With r2SCAN+D4, we obtain for Cd(OH)2 (P-3m1) a bulk modulus K of 53 GPa. Experimentally, it has a bulk modulus of 37.6 GPa (powder, 300 K, X-ray diffraction in a diamond anvil cell).

With DFT (r2SCAN), we obtain for the yttrium aluminum silicide YAl2Si2 (P-3m1) a λ × mean-squared phonon energy from r2SCAN (SOC correction included, if any) of 225 meV² and a logarithmic average phonon frequency ω_log in r2SCAN, including any spin-orbit correction of 21.3 meV.

With r2SCAN+rVV10, we obtain for Pr3SbO3 (C2/m) (remark: 4f moments left out) a magnetization M of 0.0 μ_B/atom.

With Boltzmann equation in PET-MAD, on a structure that the potential relaxed and DFT didn't, we obtain for Zn2SiSe4 (I-4) (temperature: 300) a mean lattice thermal conductivity κL at room temperature (BTE, machine learning potential) of 7.30 W/m·K, a lattice contribution to the thermal conductivity at room temperature, maximum over all directions (Boltzmann transport, machine-learnt potential) of 7.75 W/m·K, a lattice thermal conductivity along the least conductive direction at room temperature (BTE, machine-learned potential) of 6.38 W/m·K, a κL,max/κL,min at room temperature (MLIP, BTE) of 1.21, an average isotopically pure lattice thermal conductivity at room temperature (BTE, machine-learning potential) of 7.58 W/m·K and an avg. phonon linewidth/frequency (300 K, BTE, ML potential) of 0.86 %.